DFT results

1. NbKO3 (space group #38), initial symmetry Pm: MACE-MPA-0 (machine-learned potential) energy relative to the Amm2 phase 0.00 meV/atom
2. CuCoNi (space group I4mm): DFT (PBEsol) magnetization M 0.71 μB/atom
3. rock-salt LaO (space group #225): PW91 K0 125 GPa
4. Al2PAs (space group #156), (0001) plane strained biaxially by +3.6%, remaining dimensions unchanged: PBEsol+D3(BJ) calculated smallest valence-to-conduction band gap at the same k-point 1.445 eV
5. AlGaAs2 (space group #8): MACE-MPA-0+D3(BJ) (machine-learned potential) enthalpy of formation -0.37 eV atom⁻¹
6. Sn2GeSeTe2 (space group #164): DFT (PBE) enthalpy of formation -0.26 eV atom⁻¹
7. SnPbI4 (space group #166): HSE06 hybrid DFT calculated electronic band gap 2.53 eV
8. ZnMgSSe (space group #25), under uniaxial strain of +2% in the [001] direction: r2SCANh calculated smallest valence-to-conduction band gap at the same k-point 3.098 eV
9. Bh-ordered PtCo, at a pressure of 4 GPa: LAK magnetization M 1.20 μB/atom [experimental value: PtCo (L1_0, P4/mmm) at ambient pressure: saturation moment per atom 0.95 μB (sample only partially ordered, neutron diffraction)]
10. Sn3Al5Au4 (space group #111): PET-OMat-S (machine-learned potential) (remark: without LO-TO splitting) highest Γ-point phonon frequency 294 cm^-1
11. CdSnSeTe, sheet: r2SCAN meta-GGA calculated electronic band gap 0.94 eV
12. PdFe (space group R-3m): DFT (PBEsol) (remark: not the ground state) magnetization M 0.00 μB/atom [experimental value: PdFe (alloy, Fm-3m): saturation moment per atom 1.685 μB (magnetic induction)]
13. MnCl2 (space group #137), same cell size and shape as ZnCl2: PBE+D3(BJ) magnetization M 1.67 μB/atom
14. Zr2AlLuO7 (space group #74): MACE-MPA-0 (machine-learned potential) enthalpy of formation -3.10 eV atom⁻¹
15. PtFe (space group #44), [100], [010] shear strain component = +3.6%: DFT (PBEsol) mean nearest-neighbour distance 2.615 Å, shortest Pt–X distance (X in the first shell) 2.599 Å, maximum distance from Pt to its first-shell neighbors 2.772 Å
16. AlN (space group F-43m), -0.8% biaxial strain in the (110) plane: MEAM (force field) energy relative to the unstrained structure 1.383 meV/atom, avg. in-plane stress (+ = tension) -2.625 GPa
17. stishovite (SiO2) (space group P42/mnm): PW91 cell volume per atom 8.0 Å³ per atom [experimental value: volume 7.75 Å³/atom (diffraction)]
18. AlGa3P4 (space group #8): WC me* 0.18 m_e
19. Ti2Ni2MgO8 (space group #64): PBE+U cell volume per atom 11.2 Å³ per atom
20. LuLaO3 (space group #156): SCAN (remark: doubtful) mh* (harmonic average over directions) 2.198 m_e
21. HfTi2CN2 (space group #156): MACE-MPA-0 (machine-learned potential) enthalpy of formation -1.51 eV atom⁻¹
22. V2ErYO8 (space group #82), +3% equibiaxial strain in (001): DFT (PBEsol) cell volume per atom 11.9 Å³ per atom
23. AlInN2 (space group #156), under uniaxial strain of +1.5% in the [0001] direction: r2SCAN meta-GGA calculated smallest valence-to-conduction band gap at the same k-point 0.906 eV [experimental value: Al0.5In0.5N (alloy, wurtzite, P63mc): optical gap 2.56 eV (film, sputtered on sapphire, degenerate n-type 10^20-10^21 cm-3, Burstein-Moss shifted)]
24. MoSnS3Se (space group #156), at a pressure of 3 GPa: rVV10 unit cell dimension a 3.537 Å, c-axis lattice parameter 11.41 Å, crystallographic density Dx 5.235 g/cm³, mean nearest-neighbour distance 2.542 Å, shortest S–X distance (X in the first shell) 2.487 Å, maximum distance from S to its first-shell neighbors 2.561 Å